DFT results

| formula | space group | system | method | volume [Å³/atom] | expt. |
|---|---|---|---|---|---|
| cubic ScB12 | No. 225 | at 4.5 GPa | r²SCAN | 7.7 | ScB12 (Fm-3m) at ambient pressure: volume 7.80 Å³/atom (diffraction) |